Simulation summary

| Formula | Space group | Theory | Mean atomic volume [Å³/atom] | experimental value |
|---|---|---|---|---|
| tetragonal ordered Ge0.2Si0.8 | I4_1/amd | HSE06 | 20.5 | - |
| monoclinic In5NP2As2 | Cm | r2SCAN | 24.3 | - |
| tetragonal Ba4CaZn | P4/mmm | HISS | 52.7 | - |
| orthorhombic SrSnO3 | Pnma | PBEsol | 13.2 | volume 13.13 Å³/atom (diffraction) |